{"compound": "CoSn₂ (cobalt distannide)", "space_group": "#140", "system": "(101)-oriented surface, 8.2 Å film", "method": "r2SCAN", "E_vac − E_F [eV]": 4.37}
{"compound": "RbKS3", "space_group": "Cmc21", "method": "PBEsol", "volume per atom [Å³ per atom]": 27.5}
{"compound": "InAlAsP", "space_group": "#25", "system": "P_{As}[0], 32-atom cell, from the pure elements", "method": "PBEsol", "formation energy [eV]": -0.16}
{"compound": "Y3AlN4", "space_group": "P-43m", "system": "neutral N vacancy, 32-atom cell", "method": "PBE", "remark": "doubtful", "total spin magnetic moment of the cell [Bohr magnetons]": 0.333, "maximum atom-resolved spin moment [Bohr magnetons]": 0.108}
{"compound": "B2 PdAl", "space_group": "Pm-3m", "system": "(110) surface, 4.4 Å film", "method": "PBEsol", "density of electronic states g(E) within roughly 0.2 eV on either side of the Fermi level [states/eV per atom]": 0.497}
{"compound": "hafnium zirconium sulfide (HfZrS₄)", "space_group": "#164", "system": "Sᵢ[0], 36-atom cell, from the pure elements", "method": "PBE+D3(BJ)", "formation energy [eV]": 1.17}
{"compound": "Cd3TeSSe", "space_group": "Cm", "method": "PBE+D3(BJ)", "volume per atom [Å³ per atom]": 29.7}
{"compound": "Ga3Al2Sb5", "space_group": "R3m", "system": "(11-20) surface, 6.5 Å film", "method": "PBE", "remark": "doubtful", "E_vac − E_F [eV]": 4.71}
{"compound": "vanadium bismuth antimonide (V₆BiSb₃)", "space_group": "#160", "method": "SCAN", "remark": "doubtful: it includes the strain energy of another functional's geometry", "mixing enthalpy with respect to R-3m V₃Sb₂ and R-3m V₃Bi₂ [meV per atom]": 15.42}
{"compound": "TiSnS₂Se₂", "space_group": "#8", "system": "two-dimensional (2D) nanosheet, 1 layer", "method": "LDA", "density of electronic states g(E) within roughly 0.2 eV on either side of the Fermi level [states/eV per atom]": 0.221}
{"compound": "titanium niobium germanide (TiNbGe₄)", "space_group": "#5", "system": "Sc_{Ti}, 1 in 5", "method": "r2SCAN", "remark": "doubtful: it includes the strain energy of another functional's geometry", "substitution energy [eV]": -0.73}
{"compound": "IrPtGeSi", "space_group": "Pmc21", "method": "TPSS", "density of electronic states g(E) within roughly 0.4 eV on either side of the Fermi level [states/eV per atom]": 0.176}
{"compound": "hexagonal MnFeP", "method": "revTPSS", "remark": "doubtful: it includes the strain energy of another functional's geometry", "formation enthalpy [eV atom⁻¹]": -0.62}
{"compound": "MgSiO3", "space_group": "P-1", "system": "Cu substituting for Mg, 1 in 6", "method": "PBEsol", "total spin magnetic moment of the cell [Bohr magnetons]": 1, "maximum atom-resolved spin moment [Bohr magnetons]": 0.639}
{"compound": "Mo2S2SeTe", "space_group": "P3m1", "system": "P substituting for Se, 1 in 4", "method": "r2SCAN+D3(BJ)", "lattice parameter a [Å]": 3.295, "lattice parameter c [Å]": 12.71, "mean dopant-site bond length (CN = 3) [Å]": 2.437, "volumetric strain based on volume per atom [%]": -1.540}
{"compound": "SiSe2", "system": "sheet", "method": "PBEsol", "ionization potential [eV]": 5.98}
{"compound": "La-Ce-Ir compound La₂CeIr₉", "space_group": "#160", "method": "LDA", "volume per atom [Å³ per atom]": 17.7}
{"compound": "Ag-In compound Ag₃In", "space_group": "#164", "system": "(10-10)-oriented surface, 10.4 Å film", "method": "rev-vdW-DF2", "E_vac − E_F [eV]": 4.37}
{"compound": "KBiS₂ (potassium bismuth disulfide)", "space_group": "#166", "system": "(11-20)-oriented surface, 12.3 Å film", "method": "HSE06@PBE", "ionization potential [eV]": 4.93}
{"compound": "TaAs (tantalum monoarsenide)", "space_group": "#109", "system": "(100)-oriented surface, 6.9 Å film", "method": "PBE", "E_vac − E_F [eV]": 4.76}
{"compound": "zinc-blende AlP", "space_group": "F-43m", "method": "PET-MAD-S 1.6 (machine-learned potential)", "volume per atom [Å³ per atom]": 20.5}
{"compound": "quartz (silicon(IV) oxide)", "space_group": "#154", "system": "(0001)-oriented surface, 9.1 Å film", "observed": "SiO2 (amorphous): electron affinity 0.9 eV (300 K, approximate)", "method": "MS2", "electron affinity [eV]": 4.25}
{"compound": "α-argentic fluoride", "space_group": "#61", "system": "two-dimensional (2D) nanosheet, 1 layer", "method": "PBE+D3(BJ)", "mean nearest-neighbour distance [Å]": 2.102, "thickness between the outermost atoms [Å]": 1.860, "lattice parameter a [Å]": 3.901, "lattice parameter b [Å]": 5.983}
{"compound": "ilmenite-type calcium metastannate", "observed": "volume 13.29 Å³/atom (diffraction)", "method": "PBE", "volume per atom [Å³ per atom]": 13.8}